Calculated properties

When Ta2WRu in Fm-3m is calculated with r²SCAN, the magnetic moment is 0.0 μB per atom.
When MnSb2O6 in P321 is calculated with r2SCAN+U (remark: the magnetic order is undecided), the magnetic moment is 0.2 μB per atom. As measured, MnSb2O6 (P321) has a saturation moment per atom of 0.5444 μB (trigonal chiral layered, powder, in a saturating field, 2.4 K, pulsed-field magnetisation).
We ran r2SCAN+rVV10 on In2GeI8 in C2/m and found that its magnetic moment is 0.0 μB per atom.
When Hf3SnO8 in P2 is calculated with HSE, the magnetic moment is 0.0 μB per atom.
When ordered Zr0.5Ti1.5C in P-3m1 is calculated with r²SCAN, the magnetic moment is 0.1 μB per atom.
We ran r²SCAN on TiSn7O16 in Immm and found that its magnetic moment is 0.0 μB per atom.
We ran r2SCAN+U on kusachiite (Bi2CuO4) and found that its magnetic moment is 0.0 μB per atom.
When Cs2SnGe3O9 in P63/m is calculated with HSE, the magnetic moment is 0.0 μB per atom.
We ran HSE on LiCrGeO4 in Imma and found that its magnetic moment is 0.0 μB per atom.
We ran r2SCAN+rVV10 on Sm4InSe2 in Cmcm (remark: 4f moments left out; the magnetic order is undecided) and found that its magnetic moment is 0.1 μB per atom.
We ran r²SCAN on ZrRhSb in F-43m and found that its magnetic moment is 0.0 μB per atom.
We ran GGA-PBEsol on NbCrGe in P-62m and found that its magnetic moment is 0.0 μB per atom.
We ran r²SCAN on NaPd3H2 in P4/mmm and found that its magnetic moment is 0.0 μB per atom.
When Ag2CdGeSe4 in I-4 is calculated with r²SCAN, the magnetic moment is 0.0 μB per atom.
We ran r²SCAN on Hf3Se4 in P63/m and found that its magnetic moment is 0.0 μB per atom.
When Na2MgGeO4 in P2/m is calculated with r2SCAN+U, the magnetic moment is 0.0 μB per atom.
We ran r2SCAN+rVV10 on Bi2GeO5 in Cmc21 and found that its magnetic moment is 0.0 μB per atom.
We ran r²SCAN on stannite Cu2BeSnSe4 in I-42m and found that its magnetic moment is 0.0 μB per atom.
We ran r²SCAN on filled skutterudite LaFe4As12 and found that its magnetic moment is 0.1 μB per atom. When it is measured, the saturation moment per atom is 0.0071 μB (filled skutterudite, polycrystal).
When ZrFe3 in P63/mmc is calculated with r²SCAN, the magnetic moment is 1.5 μB per atom.
We ran r²SCAN on Fe7Si2 in P-3m1 and found that its magnetic moment is 1.8 μB per atom.
We ran r²SCAN on CePtSb in F-43m (remark: the magnetic order is undecided) and found that its magnetic moment is 0.0 μB per atom.
We ran r²SCAN on Rb2W2O7 in C2/c and found that its magnetic moment is 0.0 μB per atom.
When Ba5Sb3H in I4/mcm is calculated with r²SCAN, the magnetic moment is 0.0 μB per atom.